Simulation summary

Task: estimate the SevenNet-l3i5 (machine-learned potential) result for tetragonal PSc$_5$Se$_4$ (I4/m).
Answer: volume 20.2 Å³/atom

Q: What does DFT-PBEsol give for trigonal N$_6$S$_2$Sn$_6$Te (P-31m)?
A: The volume is 15.8 Å³/atom.

Q: What does MACE-MPA-0+D3(BJ) (machine-learned potential) give for orthorhombic O$_{12}$Sn$_3$SrTi$_4$ (Amm2) (P = 4 GPa)?
A: The volume is 12.3 Å³/atom.

Task: estimate the r2SCAN+rVV10 result for trigonal ordered SnReS$_{1.5}$Te$_{2.5}$ (P3m1).
Answer: volume 25.0 Å³/atom

Task: estimate the rVV10 result for triclinic C$_9$H$_7$N$_3$OTe (P-1).
Answer: volume 11.0 Å³/atom

Q: What does PET-OMat-S (machine-learned potential) give for cubic PuRh$_3$ (Pm-3m) (+2.4% (111) biaxial strain)?
A: The volume is 16.9 Å³/atom.
Experimentally, unstrained PuRh3 (Pm-3m) has a volume of 16.51 Å³/atom (diffraction).

Q: What does DFT-r2SCAN give for CaScAl6 (P4/mmm) (-3% biaxial strain in the (001) plane)?
A: The volume is 17.4 Å³/atom.

Q: What does DFT-r2SCAN give for CrPt4AuP (P4/mmm)?
A: The volume is 15.5 Å³/atom.

Q: What does DFT (LDA) give for tetragonal Br$_2$I$_4$K$_2$Zr (I4/m)?
A: The volume is 35.2 Å³/atom.

Q: What does DFT-HSE06 give for tetragonal NNbO$_2$Sr (P4/mmm)?
A: The volume is 13.0 Å³/atom.

Task: estimate the DFT (LDA) result for BiO2 (C2/c).
Answer: volume 14.0 Å³/atom
In experiments on it, the volume is 13.98 Å³/atom (diffraction).

Q: What does DFT-r2SCAN give for monoclinic ordered Sn$_2$ZnS$_{1.5}$Se$_{1.5}$ (C2/m)?
A: The volume is 23.5 Å³/atom.

Q: What does PET-MAD-S 1.6 (machine-learned potential) give for tetragonal Cu$_8$Ge (I4/mmm)?
A: The volume is 11.9 Å³/atom.

Task: estimate the PET-MAD-S 1.6 (machine-learned potential) result for Pb2Hg2ZnSe5 (I-4m2).
Answer: volume 31.8 Å³/atom

Q: What does rMS-RPBEl give for tetragonal Al$_3$La$_2$Pd$_4$Si (P-4m2) (+0.8% (100) biaxial strain)?
A: The volume is 19.5 Å³/atom.

Q: What does DFT-HSE06 give for monoclinic ordered Na$_2$AgI$_{2.5}$Cl$_{0.5}$ (C2/m)?
A: The volume is 31.2 Å³/atom.